DFT results

Crystal; Symmetry; Case; experiment; Theory; Remark; Volume [Å³ per atom]
TaNb2C3; P-6m2; +2.4% biaxial strain in the (0001) plane; -; PET-MAD-S 1.6 (machine-learned potential); -; 13.7
SiSn; Pm-3m; -; -; LDA; -; 20.1
Ni2InSb; Pmn21; -3% uniaxial strain along [001]; -; CHGNet 0.3.0 (machine-learned potential); -; 16.8
Pt2Ni2Ga3Al3; Pm; +1.5% biaxial strain in the (001) plane; -; RPBE; -; 16.1
Bi2RuFeO6; C2/m; at 4.5 GPa; -; AM05; doubtful; 11.7
ReMoO6; P4mm; -; -; PBE; -; 13.7
K4ZnCSe; R3m; -; -; PBE; -; 32.1
L12 TiRh3; -; -; volume 13.96 Å³/atom (diffraction); PBEsol; -; 13.7
chlorargyrite (silver chloride); -; started as P21/m; volume 21.33 Å³/atom (diffraction); PBEsol; -; 20.4
NbSiC2; P63mc; -; -; PBE; -; 12.4
SnSi3Ge4; P-43m; +2% biaxial strain in the (001) plane; -; PBEsol; -; 23.4
cubic strontium titanate; Pm-3m; +2.4% uniaxial strain along [110]; unstrained SrTiO3 (Pm-3m): volume 11.91 Å³/atom (diffraction); MACE-MPA-0 (machine-learned potential); -; 12.4
InB7N8; P-6m2; -; -; PBE+D3(BJ); -; 10.8
double perovskite strontium nickel molybdate; I4/m; -; volume 12.16 Å³/atom (diffraction); PBE; not the ground state; 12.4
Pt3S2Se4; C2/m; -1.6% uniaxial strain along [010]; -; rev-vdW-DF2; -; 20.1
AlGaAsP; Pmm2; -; -; GFN1-xTB (tight binding); -; 22.2
ZrNbMo2N4; P2/m; +1.5% biaxial strain in the (001) plane; -; r2SCAN; -; 11.0
Ni4SiGe3; Pm; +1% biaxial strain in the (001) plane; -; PBE; -; 13.5
Co2Pd; P-3m1; -; -; PET-OMat-S (machine-learned potential); -; 12.6
NbWTe4; P-6m2; -3% biaxial strain in the (0001) plane; -; rev-vdW-DF2; -; 25.2
Ca2SbPO6; Fm-3m; -; -; PBE; -; 12.2
SnSi2Ge3; P3m1; -; -; PBE; -; 24.7
SiGe; R-3m; +0.75% biaxial strain in the (0001) plane; -; GFN1-xTB (tight binding); -; 23.3
rock-salt hafnium nitride; Fm-3m; -; volume 11.53 Å³/atom (diffraction); AM05; -; 11.4
zirconium silicate; P4/mmm; -; ZrSiO4 (I41/amd): volume 10.94 Å³/atom (diffraction); r2SCAN; -; 9.5
Ni2B; I4/mcm; +2% biaxial strain in the (110) plane; unstrained Ni2B (I4/mcm): volume 8.82 Å³/atom (diffraction); PBE; -; 9.0
Re3N; P-6m2; +3% biaxial strain in the (11-20) plane; -; PBEsol; -; 12.6
Sr2TiNbO6; P4/mmm; -; -; PBE; -; 12.9
HfVO4; P-421m; -; -; MACE-MPA-0 (machine-learned potential); -; 11.5
Cu12As4S13; I-43m; -1% biaxial strain in the (001) plane; unstrained Cu12As4S13 (I-43m): volume 18.24 Å³/atom (diffraction); PET-OMAD-S (machine-learned potential); -; 17.4
SrTaNb2C6; Cm; -3.6% biaxial strain in the (010) plane; -; PET-MAD-S 1.6 (machine-learned potential); -; 12.1
defect chalcopyrite cadmium gallium selenide; I-4; -; volume 25.28 Å³/atom (diffraction); r2SCAN; -; 26.1